First-principles data

* LiBaPb<sub>2</sub>MgF<sub>9</sub> [Cm]: HSE theoretical minimum direct energy gap 6.18 eV, ρ<sub>calc</sub> 6.41 g/cm^3
* KMgBe<sub>3</sub>N<sub>3</sub> (potassium magnesium beryllium nitride) [P-31m]: r2SCAN+rVV10 formation energy -0.85 eV/atom
* SrCeAlO<sub>4</sub> (strontium cerium aluminum oxide) [I4mm]: r²SCAN formation energy -3.42 eV/atom
* ScAl<sub>2</sub>Cr<sub>3</sub>S<sub>8</sub> (scandium aluminum chromium sulfide) [R-3m]: r²SCAN formation energy -1.26 eV/atom
* Lu<sub>4</sub>Ir<sub>7</sub>Ge<sub>4</sub>Si<sub>2</sub> [I4/mmm]: GGA-PBE ρ<sub>calc</sub> 13.95 g/cm^3, decomposition energy (negative if stable) 1 meV per atom, atomisation energy per atom 6.32 eV/atom, total DOS at the Fermi energy 0.32 per eV per atom
* Cs<sub>3</sub>N<sub>2</sub>Br<sub>9</sub> [Cm]: r²SCAN ρ<sub>calc</sub> 3.32 g/cm^3, decomposition energy (negative if stable) 45 meV per atom, atomisation energy per atom 2.59 eV/atom
* Mg2VCl6 [P-31m]: r2SCAN+U+rVV10 volume per atom 21.9 Å^3/atom
* K<sub>2</sub>VO<sub>2</sub>(AsO<sub>4</sub>) [C2]: r²SCAN volume per atom 16.7 Å^3/atom
* Li<sub>2</sub>BaAs<sub>2</sub> (lithium barium arsenide) [I4/mmm]: HSE theoretical band-gap energy 0.62 eV
* Be4TeSe3 [Pmn21]: HSEsol formation energy -0.82 eV/atom
* Rb<sub>3</sub>AuO<sub>2</sub> (rubidium gold oxide) [P4<sub>2</sub>/mnm]: HSE theoretical minimum direct energy gap 3.41 eV
* intermetallic MgFeCo<sub>2</sub> [Fm-3m]: GGA-PBE maximum local moment m<sub>max</sub> 2.65 μ_B, saturation magnetization 1.15 T, absolute value of the spin polarization at E<sub>F</sub> 57 %, energy gain of the FM state over the most stable alternative spin configuration 107 meV per magnetic atom
* CsZn4P3 [P4/mmm]: r2SCAN+rVV10 magnetic moment per atom 0.00 μ_B/atom
* CoF<sub>3</sub> (cobalt fluoride) [C2/c]: HSE volume per atom 13.0 Å^3/atom; vs experiment: CoF3 (R-3c): volume = 12.09 Å³/atom (diffraction)
* La<sub>3</sub>Ir<sub>9</sub>Ge<sub>4</sub>Si<sub>2</sub> [P-62m]: r²SCAN ρ<sub>calc</sub> 13.21 g/cm^3, atomisation energy per atom 6.41 eV/atom, total DOS at the Fermi energy 0.28 per eV per atom
* NbVB [Cmcm]: r²SCAN volume per atom 12.2 Å^3/atom
* intermetallic LuAgSn<sub>2</sub> [P4/mmm]: r²SCAN formation energy -0.34 eV/atom
* MgAu(CN)<sub>3</sub> [P2<sub>1</sub>/m]: r²SCAN formation energy 0.01 eV/atom
* ordered Ga<sub>0.6</sub>Al<sub>0.4</sub>As [Cm]: r²SCAN volume per atom 22.8 Å^3/atom
* EuNbB4 [Cmmm]: r²SCAN maximum local moment m<sub>max</sub> 6.42 μ_B, saturation magnetization 0.00 T, absolute value of the spin polarization at E<sub>F</sub> 0.0 %, energy gain of the FM state over the most stable alternative spin configuration -5 meV per magnetic atom
* CuNiF<sub>6</sub> (copper nickel fluoride) [R-3]: r2SCAN+rVV10 ρ<sub>calc</sub> 4.67 g/cm^3, decomposition energy (negative if stable) 19 meV per atom, atomisation energy per atom 3.62 eV/atom, total DOS at the Fermi energy 0.33 per eV per atom
* intermetallic HfWCo [Imma], spin-unpolarized: r²SCAN formation energy -0.07 eV/atom
* HgO (mercury oxide) [Pccn]: r2SCAN+rVV10 formation energy -0.43 eV/atom; vs experiment: HgO (Pnma): formation enthalpy = -21.62 kcal/mol (yellow form)
* Ra<sub>2</sub>ScNbO<sub>6</sub> (radium scandium niobium oxide) [Fm-3m]: r²SCAN ρ<sub>calc</sub> 7.87 g/cm^3, decomposition energy (negative if stable) -76 meV per atom, atomisation energy per atom 6.37 eV/atom